Compound, Space group, System, Theory, Remark, Result, experimental value
orthorhombic BaSrPt2Sb6, No. 38, -, DFT-PBE, -, electronic density of states near the Fermi level (within about 0.4 eV) 0.486 states/eV per atom; highest Γ-point phonon frequency of the simulation cell 148.6 cm⁻¹; excess enthalpy over a mechanical mixture of I4mm BaPtSb3 and I4mm SrPtSb3 1.393 meV atom⁻¹, -
monoclinic VBrCl, No. 8, "neutral point defect Cl(Br), 36-atom cell, from the pure elements", PBE+D3(BJ), -, E_f -0.39 eV, -
zinc-blende AlAs, F-43m, "(110) surface, 6.1 Å film", PET-MAD-S 1.6 (machine-learned potential), -, surface energy σ 0.89 J/m², -
hexagonal Ba2Ag2PBi, No. 187, "(11-20) slab, 4.7 Å film", r2SCAN+D3(BJ), -, ionization energy 3.44 eV, -
BiI3-type FeCl3, -, "nanosheet, 3 layers", r2SCAN+rVV10, not the ground state, theoretical bandgap energy 1.31 eV, -
monoclinic SnSiO4, No. 7, "(010) slab, 16.0 Å film", DFT-PBEsol, -, ionization energy 8.29 eV, -
monoclinic WMoS4, No. 8, -, MACE-MPA-0 (machine-learned potential), doubtful: it includes the strain energy of another functional's geometry, E_f -0.82 eV atom⁻¹, -
trigonal InGa5P2As4, No. 156, "point defect Ge(Ga) (site 5 of 5), 1 in 15", DFT-PBE, doubtful, total spin magnetic moment of the cell 0.284 μB; largest atomic spin magnetic moment 0.038 μB, -
monoclinic Sb8SeS11, No. 6, -, HSE06@PBE, -, theoretical bandgap energy 1.62 eV, -
trigonal Ta2Nb2BC, No. 164, -, PET-OMAD-S (machine-learned potential), -, K_0 197 GPa, -
CaCdF4, Pmmn, -, PBEsol+D3, without LO-TO splitting, highest-frequency Γ mode without LO–TO splitting 393 cm⁻¹, -
In3GaSe3S, P3m1, "neutral Se-on-S antisite, 32-atom cell, from the pure elements", DFT (LDA), doubtful: it includes the strain energy of another functional's geometry, E_f 0.24 eV, -
fluorite-type CoSi2, Fm-3m, "neutral Co interstitial, 24-atom cell, Si-rich", PET-OMAD-S (machine-learned potential), -, E_f 0.90 eV, -
Lu3NbO7, Cmcm, -, RPBE, -, theoretical bandgap energy 2.64 eV, "Lu3NbO7 (alloy, Fm-3m): band gap 3.8 eV (absorption edge in optical transmission)"
chalcopyrite MgSnAs2, I-42d, "(110) surface, 10.8 Å film", rSCAN, doubtful: it includes the strain energy of another functional's geometry, surface energy σ 0.66 J/m², -
monoclinic Ga6PAs5, No. 8, "(010) slab, 12.1 Å film", DFT-PBE, -, average distance from each atom to its closest neighbor 2.435 Å; distance between the top and bottom atomic planes of the slab 10.61 Å; minimum interatomic distance 2.369 Å, -
fcc Ni, -, "(111) slab, 8.1 Å film", DFT (LDA), -, electronic density of states near the Fermi level (within about 0.2 eV) 1.905 states/eV per atom; spin polarisation near the Fermi level -81.25 %; largest atomic spin magnetic moment 0.652 μB, -
trigonal Al3Ga5Te2Se3S3, No. 156, -, PET-OMat-S+D3(BJ) (machine-learned potential), -, shear modulus (VRH average) 18.62 GPa; Hill-averaged Young's modulus 46.56 GPa; elastic constant C11 88.55 GPa; elastic constant C12 23.28 GPa; elastic constant C13 12.01 GPa; elastic constant C33 36.83 GPa, -
Sb2Te3, -, "neutral Te vacancy (6-fold site) in a sheet, 35-atom cell", DFT-PBE, doubtful, ionization energy 4.42 eV, -
SnGeCSi5, P1, "neutral Si vacancy (site 4 of 5), 32-atom cell", optB88-vdW, -, electronic density of states near the Fermi level (within about 0.4 eV) 0.178 states/eV per atom, -
cubic Zn3CdO4, No. 215, -, DFT-PBEsol, -, E_f -1.34 eV atom⁻¹, -
monoclinic Hf2Zr3N5, No. 12, "neutral point defect H(i), 30-atom cell, from the pure elements", r2SCAN+SOC, doubtful: it includes the strain energy of another functional's geometry, E_f 1.29 eV, -
trigonal TaNbAsP, No. 156, "(11-20) slab, 5.1 Å film", DFT-PBE, -, electronic density of states near the Fermi level (within about 0.2 eV) 0.595 states/eV per atom, -
tetragonal V13Ni3, No. 123, "neutral point defect Va(Ni) (site 1 of 3), 32-atom cell, Ni-rich", DFT-PBE, doubtful: it includes the strain energy of another functional's geometry, E_f 2.23 eV, -